Computed values

formula, symmetry, case, experiment, method, result
rutile magnesium difluoride, "P4₂/mnm, #136", -, "density = 3.15 g/cm³ (sellaite, 298 K), cohesive energy = 5.08 eV per atom", r²SCAN, density 3.18 g/cm³; energy above the lowest-energy combination of other phases -3803 meV/atom; cohesive energy 4.99 eV per atom
Ga2GeO5, Cmcm, -, -, r²SCAN, E_form -1.93 eV per atom
orthorhombic Sr₂AuN, "Cmcm, #63", (010) facet, -, r²SCAN, WF 3.74 eV
rhombohedral BeGaPSe, "R3m, #160", (01-18) facet, -, r²SCAN, γ_surf 0.73 J/m2
orthorhombic FeGaSn, "Fddd, #70", "u: 6.6, j: 0.4, double counting: fixed, bands: r2scan, kelvin: 600", -, "r2SCAN+DMFT at 600 K with U = 6.6 eV, J = 0.4 eV and a fixed double counting, paramagnetic", PM-state E_gap (DMFT) 0.0 eV; largest long-lived local moment along one axis in paramagnetic DMFT 0.69 μ_B; largest instantaneous local magnetic moment along one axis from DMFT 1.72 μ_B
monoclinic LiCo₂Ni₈, "C2/m, #12", -, -, r²SCAN, volume per atom 10.6 Å^3/atom
rhombohedral nickel monosulfide, -, -, "bulk modulus = 111 GPa (single crystal, single-crystal X-ray diffraction to 34.7 GPa)", r²SCAN, incompressibility 74 GPa
tetragonal MgAl, "I4₁/amd, #141", -, -, r²SCAN, rigidity modulus 30 GPa; tensile modulus 78 GPa
tetragonal La₂PbTe, "P4/mmm, #123", -, -, the RPA on the volume (on r2SCAN's orbitals), equilibrium volume V_0 within the random phase approximation (RPA) 34.33 Å^3/atom
rock-salt strontium polonide, -, -, -, r²SCAN, ΔE (zinc blende − this structure) 316 meV/atom
rhombohedral MgGe(BO₃)₂, "R-3, #148", -, -, AFQMC on cohesion (against r2SCAN), cohesive energy correction ΔE_coh from AFQMC -0.02 eV per atom
IrAsTe, P213, -, -, r²SCAN, rigidity modulus 102 GPa; tensile modulus 251 GPa
CsCl-type CsI, Pm-3m, -, "band gap = 6.4 eV (B2 (CsCl type), at zero pressure)", HSE06, theoretical band gap E_g 4.79 eV
triclinic Ti₈GeSi₇, "P-1, #2", -, -, r²SCAN, magnetic moment per atom 0.00 μB/atom
tetragonal Zn₂TeS, "P-4m2, #115", -, -, HSE06+D3, Heyd–Scuseria–Ernzerhof (HSE06) bulk modulus B 66 GPa; shear modulus (HSE06) 29 GPa; modulus of elasticity (HSE06) 75 GPa; v_m 2.619 km/s; minimum shear modulus 17.8 GPa
tetragonal zinc manganese oxide, "I4₁/amd, #141", -, density = 5.2 g/cm³ (hetaerolite), r2SCAN+U, density 5.24 g/cm³; energy above the lowest-energy combination of other phases -14 meV/atom